Computed values

1. Ba2NbO6Pb in P4/mmm: LAK density of states within about 0.2 eV of the Fermi level 0.083 states/eV per atom
2. CuPt-ordered In0.5Al0.5P, +2.25% strain applied along the [11-20] axis: rev-vdW-DF2 energy relative to the unstrained cell 3.533 meV/atom, uniaxial stress, positive in tension 2.143 GPa
3. ZrTa3Si4 in Pmm2: DFT-PBEsol density of states within about 0.2 eV of the Fermi level 0.465 states/eV per atom
4. ordered Si2.5Ge0.5N4 in Pm, biaxial ε_∥ = +0.75%, (001) plane: DFT-PBE hole mass (harmonic mean over directions) 1.082 m_e, energy relative to the unstrained cell 1.622 meV/atom, mean in-plane stress, positive in tension 3.167 GPa
5. CGe2Pb in R3m: MACE-MPA-0 (machine-learned potential) formation energy 0.67 eV per atom
6. CdS in P63/mmc: DFT-HSE06 calculated smallest direct gap 1.635 eV; vs expt.: CdS (P63mc): band gap 2.42 eV
7. BeGeP2 in I-42d, -3% strain applied along the [001] axis: SCAN energy relative to the unstrained cell 6.908 meV/atom, uniaxial stress, positive in tension -4.041 GPa
8. FeI2 in P-3m1, -1% strain applied along the [11-20] axis: r2SCAN+rVV10 magnetic moment 0.00 μB per atom
9. Pb3GeSe4 in Cm, at 3 GPa: vdW-DF-cx volume 26.7 Å³ per atom
10. Ca2HgMgPd in Imm2: DFT-PBE formation energy -0.52 eV per atom
11. ordered Ga0.625Al0.375N in Cm, -1.5% strain applied along the [001] axis: DFT-PBEsol electron effective mass 0.23 electron masses
12. FeOCl-type BrNTi, biaxial ε_∥ = -1.5%, (001) plane: HSEsol calculated smallest direct gap 1.575 eV